When In$_{2}$TeS$_{2}$ (I4$_{1}$md, no. 109) is calculated with DD-RSH-CAM with spin-orbit coupling, the theoretical DD-RSH-CAM minimum direct gap minus fundamental gap is 0.00 eV.
We ran HSE06 on LiMgH3 (R3c) (remark: with a line 98% as strong at 823 cm⁻¹) and found that its strongest IR-active phonon frequency from the HSE06 hybrid functional is 550 1/cm.
We ran r2SCAN on the (02-27) face of Lu$_{4}$Ba$_{3}$O$_{9}$ (R3, no. 146) and found that its γ$_{surf}$ is 1.08 J m-2.
We ran r2SCAN+rVV10 on wurtz-stannite GaCd$_{2}$AgS$_{4}$ and found that its magnetic moment per atom is 0.00 μ_B/atom.
We ran r2SCAN+U on MnAl2O4 spinel (Fd-3m) and found that its density is 4.15 g/cc and its decomposition energy ΔE$_{d}$ (compound minus competing phases) is -35 meV atom⁻¹. Measurements on it find a density of 4.12 g/cm³.
We ran r2SCAN+rVV10 on the (10-11) face of Nb$_{2}$LiB$_{6}$ (P6/mmm, no. 191) and found that its γ$_{surf}$ is 2.88 J m-2.
We ran strained cells' levels (r2SCAN, without spin-orbit coupling) on PbSb$_{2}$Te$_{4}$ (R-3m, no. 166) (temperature: 600, bands: hse06, carriers: holes, doping: 19) and found that its deformation potential constant for holes is 5.5 eV.
We ran r2SCAN+rVV10 on the (101) face of SnAl$_{4}$Sb$_{2}$Te (I-42m, no. 121) and found that its γ$_{surf}$ is 0.82 J m-2.
We ran HSE06 on MoY$_{3}$O$_{6}$ (R-3, no. 148) and found that its volume is 14.0 A^3/atom.
We ran Meep, on r2SCAN on Al$_{4}$Fe$_{5}$Si (C2/m, no. 12) (gap: HSE06, wavelength: 365, period: 100, width: 30, height: 150) and found that its wire-grid polarizer extinction ratio at 365 nm is 23.7 dB and its TM transmittance of the wire-grid polarizer at 365 nm is 66 %.
When MgV8O20 (P-1) is calculated with r2SCAN+rVV10, the volume is 12.4 A^3/atom.
We ran r2SCAN on verbeekite (PdSe$_{2}$) and found that its lattice thermal conductivity κ$_{a}$ at 300 K from r2SCAN BTE calculations is 8.52 W/mK, its lattice thermal cond. κ$_{latt}$ ∥ b (T = 300 K, r2SCAN, Boltzmann eq.) is 4.92 W/mK, its c-axis lattice thermal conductivity at 300 K from the Boltzmann transport equation with r2SCAN is 10.97 W/mK, its thermal-conductivity-weighted median phonon mean free path at 300 K from r2SCAN BTE calculations is 47.8 nm, its directionally averaged lattice thermal conductivity κ$_{l}$ at 300 K for a monoisotopic composition (Peierls–Boltzmann equation, r2SCAN) is 8.61 W/mK and its r2SCAN BTE 4ph share of heat-carrying phonon scattering at T = 300 K is 8.0 %. In the lab, PdSe2 (Pbca) shows a thermal conductivity of 25.35 W/(m K) (nanostructure, 7.2 nm, in the basal plane, 295 K, micro-Raman thermometry).
We ran Boltzmann equation in the hybrid HSE06 on AlMoO3 (P21/m) (remark: without scattering by spins) and found that its ratio of largest to smallest principal lattice thermal conductivity at 300 K from the phonon Boltzmann equation at the HSE06 level is 2.31, its smallest eigenvalue of κ$_{lat}$ (HSE06, phonon BTE, T = 300 K) is 14.00 W/mK and its κ$_{l}$,avg (HSE06, T = 300 K) is 21.4 W/mK.
We ran r2SCAN, static, by perturbation theory on β-SeO$_{2}$ and found that its maximum co-polarised NLO coefficient d in the static limit is 9.16 pm/V and its powder-averaged static SHG coefficient is 5.79 pm/V.
We ran Meep, on r2SCAN on ZnTi$_{3}$N (Cmcm, no. 63) and found that its wire-grid polarizer extinction ratio at 365 nm is 25.1 dB and its TM transmittance of the wire-grid polarizer at 365 nm is 65 %.
When ZnLiKO$_{2}$ (C2/m, no. 12) is calculated with r2SCAN+rVV10, the theoretical E$_{g}$^dir is 2.90 eV.
When Sn2O3 (R-3) is calculated with r2SCAN+rVV10, the thermal-conductivity-weighted median phonon mean free path at 300 K from r2SCAN BTE calculations is 187.9 nm, the directionally averaged lattice thermal conductivity κ$_{l}$ at 300 K for a monoisotopic composition (Peierls–Boltzmann equation, r2SCAN) is 20.11 W/mK and the r2SCAN BTE 4ph share of heat-carrying phonon scattering at T = 300 K is 3.5 %.
We ran r2SCAN on InRh$_{2}$As (P2$_{1}$/c, no. 14) and found that its r2SCAN resistivity of a square wire of width 8 nm at 300 K, including any spin-orbit correction is 29.6 uOhm cm, its electron Drude lifetime τ$_{D}$ at T = 300 K from r2SCAN, with spin–orbit correction if any is 11.9 fs, its phonon-limited resistivity at 77 K from the Ziman formula (r2SCAN, including any spin-orbit correction) is 6.07 uOhm cm, its Drude plasma frequency from r2SCAN, SOC-corrected where applicable is 3.38 eV, its (1/ρ)(dρ/dT) of the phonon-limited resistivity at 300 K in r2SCAN with any SOC correction is 0.358 % per K and its ratio of the largest to the smallest principal resistivity is 3.76.
When the (20-21) face of Sc$_{7}$P$_{3}$ (P6$_{3}$mc, no. 186) is calculated with r2SCAN+rVV10, the γ$_{surf}$ is 1.55 J m-2.
We ran HSE06 on ZrCu$_{4}$Te$_{4}$ (P-43m, no. 215) and found that its theoretical E$_{g}$^dir is 2.28 eV.
When Al$_{2}$BiSe$_{4}$ (P4/nnc, no. 126) is calculated with HSE06+D3, the enthalpy of formation is -0.82 eV atom⁻¹.
We ran r2SCAN on Ca2PF (I41/amd) and found that its theoretical VBM–CBM gap is 1.31 eV.
When Rb$_{3}$TeSe$_{2}$ (P-62m, no. 189) is calculated with r2SCAN+rVV10, the theoretical VBM–CBM gap is 0.80 eV.
We ran r2SCAN with independent particles and HSE06's gap, where absorption reaches 1 per μm on HgMg$_{3}$S$_{4}$ (P-43m, no. 215) and found that its threshold energy hν for an absorption coefficient of 1 per micron is 3.01 eV.